Simulation summary

- ordered Sn₀.₅Ge₀.₅Sc₂Se₄ (R3m, No. 160): HSE06 effective mass of electrons 0.80 m_e
- CaRhFeAsP (Imm2, No. 44), +1.5% shear strain between [010] and [001]: HSE06 computed band gap 0.00 eV
- Nb₈Ru₃Zn (P4/mmm, No. 123): MACE-MPA-0 (machine-learned potential) E_f -0.10 eV/atom
- InGaAl₄Se₆ (Cm, No. 8), +3.38% shear strain between [010] and [001]: SCAN+rVV10 hole conductivity effective mass (directional harmonic mean) 1.337 m_e
- A15 Mo3Si (Pm-3n), +1.5% biaxial strain in the (001) plane: PBEsol volume per atom 14.7 Å^3/atom; vs measured: unstrained Mo3Si (Pm-3n): volume 14.58 Å³/atom (diffraction)
- Cu₄O₃ (I4₁/amd, No. 141): MS-B86bl (remark: doubtful: it includes the strain energy of another functional's geometry) E_f -0.38 eV/atom
- IrCo₃ (Imm2, No. 44), +0.8% biaxial strain in the (001) plane: HSE06 mean density of states in a window of roughly ±0.2 eV centred on EF 0.357 states/eV per atom, spin polarization ratio near the Fermi energy -22.18 %, maximum local spin moment 2.115 μ_B
- SnCl₂O₃S₂ (P3₁21, No. 152): TM hole conductivity effective mass (directional harmonic mean) 1.172 m_e
- ordered Ba₀.₅Sr₀.₂₅Ca₀.₂₅S (P2/m, No. 10): PBEsol volume per atom 28.0 Å^3/atom
- TlC₄O₂F₂ (P1̄, No. 2), -0.75% uniaxial strain along [010]: r²SCAN volume per atom 13.3 Å^3/atom; vs measured: unstrained TlC4O2F2 (P-1): volume 13.59 Å³/atom (293 K, diffraction)
- Sr₂CuF₆ (Cmce, No. 64), -0.5% uniaxial strain along [100]: r²SCAN net magnetization 0.11 μ_B/atom
- Fe₅PtCoNi₃ (P4mm, No. 99), -0.8% biaxial strain in the (001) plane: PBEsol unit cell dimension a 2.537 Å, unit-cell edge length c 17.58 Å, density 10.41 g/cm3, average nearest-neighbor distance 2.478 Å, shortest center-to-vertex distance in the Fe coordination polyhedron 2.451 Å, maximum distance from Fe to its first-shell neighbors 2.660 Å